Calculated properties

formula, space group, case, functional, remark, total magnetic moment per atom [μB per atom], experimental value
Sr3Co2O6, I4/mmm, -, DFT (PBEsol), -, 0.45, "Sr3Co2O6 (R-3c): saturation moment per atom 0.4091 μB (powder, in a saturating field, SQUID magnetometry)"
MnNb2O6, C2/m, -, DFT-LDA, -, 0.56, -
Co2AlGe, P4/mmm, on the lattice of Co2AlSi, GAM, -, 0.30, -
Ba2RuInO6, No. 225, -, HSEsol, not the ground state, 0.30, -
CuMn2InS4, I-42m, on the lattice of CuMn2InSe4, r2SCAN meta-GGA, -, 0.00, -
RuCo2Ag, No. 156, -, optB86b-vdW, -, 0.73, -
CrIr3, No. 221, -0.75% biaxial strain in the (110) plane, r2SCAN meta-GGA, -, 0.34, -
ordered MoS0.5SeTe0.5, No. 156, on the lattice of Sn2SSe2Te, r2SCAN meta-GGA, -, 0.67, -
K2VBr3F, No. 71, -, optB88-vdW, not the ground state, 0.43, -
VZn3, No. 63, -, TM, -, 0.22, -
YTiS, P4/nmm, -, DFT (PBEsol), -, 0.16, -
Sc2TiCu3, No. 65, -, HSE03, -, 0.33, -
CaTi2Au3, P4/mmm, -, r2SCAN meta-GGA, -, 0.38, -
BaVNiAs2, No. 119, on the lattice of BaVNiP2, PBEsol+SOC, -, 0.20, -
CoCrN2, No. 186, on the lattice of CoMoN2, HSE06 hybrid DFT, -, 0.75, -
Co3N, No. 182, -2.25% biaxial strain in the (11-20) plane, PBEsol+SOC, -, 0.58, -
Ni2CuAl4, No. 139, on the lattice of Ni2CuZn4, DFT (PBEsol), -, 0.00, -
monoclinic wolframite-type CuWO4, P2/c, +3% biaxial strain in the (010) plane, HSE06 hybrid DFT, not the ground state, 0.17, -
CoC2N2S2, C2/m, at 2 GPa, rVV10, -, 0.14, -
TiAu5, No. 65, -, DFT-LDA, -, 0.00, -
MnGa4, Im-3m, -1% biaxial strain in the (111) plane, rMS-RPBEl, -, 0.00, -
Fe5As, No. 65, -, PBEsol+SOC, -, 1.64, -
Al3VO4Cl4, Fmm2, -, r2SCAN0, -, 0.17, -
MoAu6Al, No. 123, -, r2SCAN+rVV10, not the ground state, 0.38, -
RhNiAg4, No. 47, -, BLYP, -, 0.08, -
L12 TiCo3, No. 221, +1.2% biaxial strain in the (110) plane, WC, -, 0.67, -
K2CrOCl5, No. 8, -, PBEsol+SOC, -, 0.11, -
β-Cr2P2O7, -, -, DFT (PBEsol), not the ground state, 0.73, -
Ti3VW2Rh3Ga3, Imm2, -, HISS, not the ground state, 0.57, -
L12-ordered CoPt3, -, -, HSE12s, -, 0.91, saturation moment per atom 0.61 μB
Ru6ZnGaSn4, No. 191, -, BLYP+SOC, -, 0.19, -
Rb2CuBr3Cl, No. 38, on the lattice of Rb2AgBr3Cl, DFT-LDA, -, 0.00, -